Computed values

SnSi$_{2}$C$_{3}$ [Cm] by WC (remark: doubtful: it includes the strain energy of another functional's geometry) => formation energy 0.2 eV/atom
BaSrZrPbO$_{6}$ [F-43m] by DFT-r2SCAN => formation energy -2.8 eV/atom
KInP$_{2}$S$_{7}$ [C2] by DFT-PBE => formation energy -0.5 eV/atom
CoCuAl$_{2}$ [Cmmm] by LAK (remark: doubtful: it includes the strain energy of another functional's geometry) => formation energy 0.0 eV/atom
TiRu [R-3m] by SevenNet-0 (machine-learned potential) => formation energy -0.4 eV/atom; vs experiment: TiRu (Pm-3m): formation enthalpy -154 kJ/mol, or -0.7981 eV/atom (calorimetry)
Au$_{6}$HgSn [R-3m] by DFT (LDA) (remark: doubtful: it includes the strain energy of another functional's geometry) => formation energy 0.0 eV/atom
NaLiY$_{2}$S$_{4}$ [P-1], atomic ordering with P-1 symmetry by DFT (LDA) (remark: doubtful: it includes the strain energy of another functional's geometry) => formation energy -2.0 eV/atom
Bi$_{2}$SeTe$_{2}$ [R-3m] by DFT (LDA) (remark: doubtful: it includes the strain energy of another functional's geometry) => formation energy -0.3 eV/atom; vs experiment: formation enthalpy -112 kJ/mol, or -0.232 eV/atom
MnMoGe2 [P21] by MACE-MPA-0 (machine-learned potential) => formation energy -0.2 eV/atom
Ag$_{2}$TaNbO$_{6}$ [R-3] by SevenNet-l3i5 (machine-learned potential) => formation energy -1.9 eV/atom
MoNbTe$_{4}$ [P-6m2] by rev-vdW-DF2 => formation energy -0.3 eV/atom
MgCaZn$_{2}$O$_{4}$ [P-42m] by DFT-PBE => formation energy -2.0 eV/atom
La2Ag2Hf3O10 [I4/mmm] by rVV10 (remark: doubtful: it includes the strain energy of another functional's geometry) => formation energy -3.0 eV/atom
PtPdGe$_{2}$ [P2$_{1}$] by DFT-PBEsol => formation energy -0.4 eV/atom
ordered In$_{0.75}$Ga$_{0.25}$Te [P3m1] by DFT (LDA) (remark: doubtful: it includes the strain energy of another functional's geometry) => formation energy -0.3 eV/atom
AuHg3 [Pm-3n] by PET-OMat-S (machine-learned potential) => formation energy 0.1 eV/atom
PbMgO$_{2}$ [P4mm] by DFT (LDA) => formation energy -1.7 eV/atom
AlBNP [R3m] by LAK (remark: doubtful: it includes the strain energy of another functional's geometry) => formation energy -0.4 eV/atom
Mn3Fe3Zr2N2 [P-4m2] by DFT-r2SCAN (remark: doubtful: it includes the strain energy of another functional's geometry) => formation energy 0.0 eV/atom
Hf$_{2}$Nb$_{2}$C$_{3}$N [R3m] by PET-MAD-S 1.6 (machine-learned potential) => formation energy -1.1 eV/atom
TiRu$_{2}$Al [P4/mmm] by DFT-PBE => formation energy -0.7 eV/atom
TiTa [Cmmm] by SevenNet-l3i5 (machine-learned potential) => formation energy 0.0 eV/atom
CaSb$_{2}$Co$_{2}$O$_{7}$ [C2] by PBE+U => formation energy -1.8 eV/atom
La2CH2 [I-4m2] by PET-OMAD-S (machine-learned potential) => formation energy 0.0 eV/atom